Computed values

Calculations on orthorhombic Ba₂HfNbC₂ON (space group Pmma, no. 51) with r²SCAN yield a surface energy of the lowest termination of the easiest face of 0.51 J/m².
With r2SCAN+rVV10, we obtain for the trigonal WBSe₃(0001) surface (space group P3̄m1, no. 164) an ionization energy of 5.05 eV.
Calculations on tetragonal Ni₅RuAl₃Te (space group P4/nmm, no. 129) with r²SCAN yield a net magnetic moment of 0.00 μB/atom.
With r²SCAN, we obtain for cubic Mg₉Ni₇Sn₈ (space group F4̄3m, no. 216) a net magnetic moment of 0.00 μB/atom.
Calculations on tetragonal Cu₈Ta₂WS₁₂ (space group I4̄2m, no. 121) with r2SCAN+rVV10 yield a net magnetic moment of 0.00 μB/atom.
Calculations on hexagonal W₂Ni₃Si (space group P6₃/mmc, no. 194) with r²SCAN yield a shear modulus of 160 GPa and a Young's modulus of 406 GPa.
Calculations on petzite (Ag₃AuTe₂) with HSE06 yield a theoretical band gap of 0.52 eV. Experimentally, Ag3AuTe2 (I4132) has a band gap of 0.58 eV (cubic petzite, powder, 300 K, UV-Vis-NIR diffuse reflectance).
With r2SCAN+rVV10, we obtain for orthorhombic Ac₂Te₃ (space group Pnma, no. 62) a theoretical least direct gap of 0.66 eV.
With r²SCAN, we obtain for an interstitial He atom in monoclinic sodium tetratitanate (Na₂Ti₄O₉) (space group C2/m, no. 12) a binding energy of one added He atom of -0.61 eV, a volume that one added He atom takes up of 4.7 Å³ and a change of the cell's net moment with one He atom added of 0.00 μB.
With r2SCAN+rVV10, we obtain for tetragonal Sr₂Bi₂O₄Se (space group I4/mmm, no. 139) a volume of 19.6 Å³/atom.
With r²SCAN, we obtain for YSb5O14 (space group P21) a volume of 12.0 Å³/atom.
Calculations on the tetragonal CrTi₂N₃(110) surface (space group P4/nmm, no. 129) with r²SCAN yield a work function of 3.27 eV.